Simulation summary

[PBE] nickel(II) sulfide (NiS) [F-43m]: volume = 16.1 Å³/atom [experimental value: NiS (R3m): volume 14.02 Å³/atom (diffraction)]
[GFN1-xTB (tight binding)] Ge2SiC [P-4m2], +2% biaxial strain in the (100) plane: density of states within about 0.2 eV of the Fermi level = 0.123 states/eV per atom, energy relative to the unstrained cell = 7.656 meV/atom, mean in-plane stress, positive in tension = 3.341 GPa